We ran LDA on BaO₆PbRu₂ in Imm2 and found that its mean density of states in a window of roughly ±0.2 eV centred on EF is 0.676 states/eV per atom, its spin polarisation near the Fermi level is -2.31 % and its maximum spin magnetic moment on a single atom is 0.805 μB.

We ran PBE on Co₄Fe₅Ni₃Pt₂ in P4mm (-1.5% uniaxial strain along [001]) and found that its average volume per atom is 12.0 Å³/atom.

We ran revPBE on MnN in I4̄m2 and found that its mean density of states in a window of roughly ±0.4 eV centred on EF is 0.801 states/eV per atom and its maximum spin magnetic moment on a single atom is 1.811 μB. In the lab, MnN (theta-MnN, tetragonally distorted NaCl type, I4/mmm) shows an ordered moment of 3.3 μB (for Mn, 300 K, neutron powder diffraction).

When monoclinic Mo₂O₈Zr in C2/c (+3% biaxial strain in the (010) plane) is calculated with vdW-DF-cx, the average volume per atom is 13.3 Å³/atom. When unstrained Mo2O8Zr (C2/c) is measured, the volume is 13.00 Å³/atom (diffraction).